Task: estimate the TPSS result for palladium (Pd) [Fm-3m, no. 225] (-0.75% biaxial strain parallel to (111)).
Answer: density of states within about 0.2 eV of the Fermi level 2.184 states/eV per atom, mean Fermi velocity 2.935 10⁵ m/s, Drude plasma energy (mean over directions) 7.372 eV, Drude plasma energy (in the basal plane) 7.483 eV, Drude plasma energy (along c) 7.144 eV and resistivity times mean free path, ρλ (mean over directions) 4.208 10⁻¹⁶ Ω m²
Measurements on unstrained Pd (Fm-3m) find a plasma energy of 5.46 eV (Drude fit by eye to infrared optical constants), a plasma energy of 6.5 eV (crystalline, Drude range up to 0.16 eV, damping 0.16 eV, optical) and a plasma energy of 5.67 eV (from infrared Drude fit, optical).

Task: estimate the DFT (PBEsol) result for Tl3TeBr [C2/m, no. 12] (-1.5% biaxial strain parallel to (100)).
Answer: lowest optical phonon at the zone centre (negative if imaginary) 15.81 cm⁻¹

Task: estimate the PET-MAD-S 1.6 (machine-learned potential) result for TaNb2Mo [Immm, no. 71].
Answer: bulk modulus 141 GPa

Task: estimate the r2SCAN meta-GGA result for InBPSb [R3m, no. 160].
Answer: computed smallest direct gap 0.808 eV

Q: What does vdW-DF2 give for RbKPdBr2Cl2 [P2/m, no. 10]?
A: The mean electron mass is 0.80 m_e.

Task: estimate the r2SCAN meta-GGA result for Mg2Zn3CdO6 [P1, no. 1].
Answer: hole mass (harmonic mean over directions) 0.904 m_e, highest zone-centre vibration of the computed cell 567.5 cm⁻¹ and energy of mixing from MgZn2O3 and MgCd2O3 in the Cc structure 11.29 meV/atom

Task: estimate the DFT-LDA result for CaCu2SiTe4 [I-42m, no. 121].
Answer: hole mass (harmonic mean over directions) 0.440 m_e

Task: estimate the r2SCAN meta-GGA result for Cs3TlIn2O6 [C2/m].
Answer: volume 17.4 Å³/atom

Q: What does AM05 give for thortveitite-type indium disilicate?
A: The energy of formation is -2.26 eV/atom.

Task: estimate the DFT-LDA result for InPS4 [I-4] (+1% uniaxial strain along [001]).
Answer: energy relative to the unstrained cell 0.102 meV/atom and uniaxial stress, positive in tension 0.162 GPa

Task: estimate the DFT (PBEsol) result for Ba2CdC3N6 [C2/m, no. 12].
Answer: mean electron mass 0.71 m_e

Task: estimate the r2SCAN+D3(BJ) result for MgGa2Se2Te2 [C2, no. 5].
Answer: energy of formation -0.74 eV/atom

Task: estimate the PET-OMat-S (machine-learned potential) result for HfTi2Fe3Al6 [Imm2].
Answer: volume 14.0 Å³/atom

Task: estimate the r2SCAN meta-GGA result for Sr3Al2As4 [C2/c, no. 15].
Answer: mean electronic relative permittivity 7.981 and long-wavelength refractive index (mean over directions) 2.825

Task: estimate the GW (G0W0@HSE06) result for In3ScO6 [R-3, no. 148] (constrained to the Y3ScO6 lattice).
Answer: computed band gap 3.11 eV

Q: What does DFT-LDA give for Hf2Nb3Mo [Cmmm, no. 65]?
A: The computed band gap is 0.00 eV.

Q: What does r2SCAN meta-GGA give for cubic spinel Zn2GeO4 [Fd-3m]?
A: The mean electronic relative permittivity is 4.124, the long-wavelength refractive index (mean over directions) is 2.031 and the birefringence (extraordinary less ordinary index) is 0.000.
Experimentally, Zn2GeO4 (hexagonal, R-3) has a refractive index of 1.802 (at 589 nm, along c).

Task: estimate the optPBE-vdW result for infinite-layer SrCuO2 (+0.8% biaxial strain parallel to (001)).
Answer: lowest optical phonon at the zone centre (negative if imaginary) 138.0 cm⁻¹

Task: estimate the r2SCAN meta-GGA result for Cs2HgSiSe4 [I-4, no. 82].
Answer: lowest optical phonon at the zone centre (negative if imaginary) 10.30 cm⁻¹

Q: What does HLE16 give for Hg2Te2SeS3 [Cm, no. 8]?
A: The mean electron mass is 0.52 m_e.

Task: estimate the HSE06 hybrid DFT result for CdPtAgAu5 [Immm, no. 71].
Answer: volume 17.4 Å³/atom

Task: estimate the r2SCAN meta-GGA result for MgHfZn2 [Fm-3m, no. 225].
Answer: computed band gap 0.00 eV

Q: What does r2SCAN meta-GGA give for TaRhNiLi [I-4m2, no. 119] (constrained to the TaRhNiCu lattice)?
A: The lowest optical phonon at the zone centre (negative if imaginary) is 149.1 cm⁻¹.

Task: estimate the HSE06 hybrid DFT result for Au2SiS3 [Cc, no. 9].
Answer: energy of formation -0.31 eV/atom

Q: What does DFT (PBEsol) give for Ni3Ag3O4 [R-3m, no. 166] (remark: doubtful)?
A: The lowest optical phonon at the zone centre (negative if imaginary) is 64.03 cm⁻¹.

Task: estimate the PET-OMAD-S+D3(BJ) (machine-learned potential) result for InGaAlAs3 [Cm, no. 8].
Answer: volume 23.7 Å³/atom

Q: What does RPA@r2SCAN give for WPt2Ni2 [C2/m, no. 12]?
A: The energy of formation is -0.22 eV/atom.

Task: estimate the r2SCAN meta-GGA result for NaMgAs [P-6m2, no. 187].
Answer: density 2.623 g/cm³, mean distance to the nearest neighbour 2.833 Å, lattice constant a 4.384 Å, lattice constant c 4.649 Å and mean distance from the Mg site to its 3 nearest neighbours 2.531 Å

Task: estimate the DFT (PBEsol) result for Hg2SnSiAs4 [I-4, no. 82].
Answer: bulk modulus 60 GPa

Q: What does r2SCAN meta-GGA give for Nb5Cr [Cmmm, no. 65] (-2.4% biaxial strain parallel to (010)) (remark: without LO-TO splitting)?
A: The top optical phonon is 250 cm-1.

Task: estimate the HSE12 result for CsAgHfF6 [P312, no. 149] (shear strain of +6.75% between the [1-100] and [11-20] directions).
Answer: lowest optical phonon at the zone centre (negative if imaginary) 34.29 cm⁻¹

Task: estimate the MS-PBEl result for Ag2Cu2TiTe4 [I-42m, no. 121] (remark: doubtful: it includes the strain energy of another functional's geometry).
Answer: energy of formation -0.30 eV/atom